PBE predicts that La2NiAl7 (I41md) has a maximum local spin moment of 0.000 μB. MACE-MPA-0+D3(BJ) (machine-learned potential) gives the lanthanum lutetium aluminum oxide LaLuAl2O6 (R32) (uniaxial [0001] strain of +1%) a strain energy of 1.118 meV atom⁻¹ and a stress along the uniaxial loading direction (positive for tension) of 3.408 GPa. PBE+D4 gives the magnesium cadmium zinc oxide MgCdZn2O4 (Cm) (under biaxial strain of +2% in the (001) plane) a calculated direct gap Eg,dir of 0.691 eV. PBEsol gives a two-dimensional (2D) nanosheet of Sn4S5Te2Se (biaxial strain ε∥ = +1%) an electronic density of states near the Fermi level (within about 0.2 eV) of 0.155 states/eV per atom. PBE gives MgSnO2 (P-6m2) a crystallographic density Dx of 4.550 g/cm^3, a nearest-neighbor distance averaged over all atoms of 2.262 Å, a length of lattice vector a of 3.918 Å, a lattice parameter c of 4.805 Å and a ⟨dNN⟩ (Sn site, 5-fold coordination) of 2.318 Å. PBEsol predicts that ScIn3O6 (Cm) has a volume per atom of 12.8 Å^3/atom. PBE gives the titanium cadmium phosphide Ti2CdP2 (P4mm) (at p = 10 GPa) an electronic density of states near the Fermi level (within about 0.2 eV) of 0.866 states/eV per atom. PET-MAD-S 1.6 (machine-learned potential) gives the scandium gallium aluminum nitride ScGa2Al5N8 (P-42m) a bulk modulus K of 190 GPa. PBE predicts that Ge7Sn (P3m1) (-3% biaxial strain in the (0001) plane) has a lowest zone-centre optic mode frequency (negative when imaginary) of 33.93 cm-1. PBE gives the tin silicide SnSi3 (R3m) (constrained to the GeSi3 lattice) a N(EF) of 0.026 states/eV per atom. PET-OMat-S (machine-learned potential) gives the cesium tin bromide Cs2SnBr6 (Fm-3m) (constrained to the Cs2SnI6 lattice) (remark: without LO-TO splitting) a top zone-centre optical mode of 191 cm-1. PET-OMAD-S+D3(BJ) (machine-learned potential) gives W4SSe7 (Pm) a volume per atom of 18.6 Å^3/atom. PBEsol gives the tungsten molybdenum oxide W3MoO12 (Cm) (remark: doubtful) a hole effective mass (harmonic mean over directions) of 1.695 m0. PBE gives Sn3GeSi2N8 (Pm) (-1% biaxial strain in the (100) plane) a CBM effective mass of 0.24 m0. PBE+D3(BJ) predicts that HfZr3S2Se6 (Pm) (uniaxial [010] strain of -3%) has a length of lattice vector a of 6.446 Å, a cell parameter along the b axis of 3.596 Å, a lattice parameter c of 12.03 Å, a crystallographic density Dx of 5.895 g/cm^3, a nearest-neighbor distance averaged over all atoms of 2.604 Å and a d_min(Hf–first shell) of 2.521 Å. HSE06 gives the molybdenum tungsten oxide MoWO6 (P4mm) a calculated direct gap Eg,dir of 1.196 eV. PBE gives RuWO5 (Pmma) (remark: doubtful) an electronic density of states near the Fermi level (within about 0.4 eV) of 0.219 states/eV per atom. HSE06@PBE gives B2NP (Cmm2) a calculated band gap of 1.42 eV. r2SCAN gives the nickel phosphide Ni2P (P-62m) (uniaxial [0001] strain of -3.6%) (remark: doubtful) a strain energy of 6.147 meV atom⁻¹. r2SCAN gives Ta6C2N (P312) (+1.5% biaxial strain in the (0001) plane) an electronic density of states near the Fermi level (within about 0.2 eV) of 0.317 states/eV per atom. PBE+U gives the magnesium europium boride Mg23Eu6B (Fm-3m) a net magnetic moment μ of 1.50 μB/atom. LDA gives the cadmium zinc tin oxide CdZnSn2O6 (R3) (under biaxial strain of +0.75% in the (10-10) plane) a volume per atom of 11.9 Å^3/atom. PET-OMat-S (machine-learned potential) gives a sheet of CrSe2 (remark: not the ground state) an E_f of -0.45 eV per atom. PBEsol predicts that CSi2 (P-3m1) has an electronic density of states near the Fermi level (within about 0.2 eV) of 0.220 states/eV per atom. LDA (VWN) predicts that antiperovskite MgCNi3 (at p = 3 GPa) has an electronic density of states near the Fermi level (within about 0.2 eV) of 0.860 states/eV per atom. PET-MAD-S 1.6 (machine-learned potential) gives the indium lithium oxide InLiO (P4/mmm) a volume per atom of 13.2 Å^3/atom. SevenNet-0 (machine-learned potential) gives TiNbCu2 (P4mm) (remark: without LO-TO splitting) a top zone-centre optical mode of 238 cm-1. TPSS gives cubic perovskite TlMnF3 (+2.25% strain along the [001] axis, no transverse cell relaxation) a maximum local spin moment of 4.494 μB. In experiments on unstrained TlMnF3 (Pm-3m), the ordered moment is 4.9 μB (for Mn, neutron powder diffraction). rev-vdW-DF2 gives SnPbSSe (Pm) (uniaxial [010] strain of -2.25%) a distance from Sn to its farthest first-shell neighbor of 2.791 Å. PBE predicts that the yttrium gallium indium nitride Y2GaInN4 (Cm) (constrained to the Y2ScInN4 lattice) has a nearest-neighbor distance averaged over all atoms of 2.207 Å and a ⟨dNN⟩ (Ga site, 6-fold coordination) of 2.368 Å. PBEsol gives the hafnium titanium oxide HfTiO4 (P-4m2) (constrained to the HfSnO4 lattice) (remark: doubtful) a CBM effective mass of 1.10 m0. MACE-MPA-0 (machine-learned potential) predicts that the indium gallium aluminum oxide In2GaAlO6 (P-6m2) (under biaxial strain of -0.5% in the (0001) plane) has a volume per atom of 11.6 Å^3/atom.